vdW-DF2 run on CdMoO6Te (#113) finished: average volume per atom = 15.4 Å³ per atom; vs experiment: volume 14.05 Å³/atom (diffraction)
rVV10 run on monazite-type O4SeSr finished: formation energy = -1.79 eV/atom; vs experiment: formation enthalpy -1143 kJ/mol (298 K)
r2SCAN0 run on spinel CdCr2O4 (Fd-3m) finished: net magnetization = 0.86 Bohr magnetons per atom
r²SCAN run on monoclinic InNbO4 finished: bulk modulus B = 182 GPa; vs experiment: bulk modulus 179 GPa (powder, synchrotron X-ray diffraction under pressure)